At the r²SCAN level, Fe3Co4Ga (space group P4/mmm, No. 123) shows a largest atom-resolved magnetic moment of 3.07 μB, a saturation magnetisation μ_0M_s of 1.91 T, an absolute DOS spin polarization at E_F of 80 % and a ferromagnetic stabilization energy relative to the lowest competing magnetic order of 241 meV per magnetic atom. Experiment gives NiO (Fm-3m) a shear modulus of 84 GPa (298 K, fully dense) and a Young's modulus of 231.9 GPa (single crystal, 298 K). At the r2SCAN+U level, cubic nickelous oxide shows a modulus of elasticity in shear of 107.8 GPa and a Young's modulus of 277 GPa. At the r2SCAN+rVV10 level, ordered Ge0.75Si0.25Te (space group Pm-3m, No. 221) shows a modulus of elasticity in shear of 49.5 GPa and a Young's modulus of 115 GPa. At the G₀W₀@r2SCAN, before the exciton level, C15H14ON2 (space group P-1) shows a computed QP gap E_g (G₀W₀, no e–h interaction) of 6.41 eV.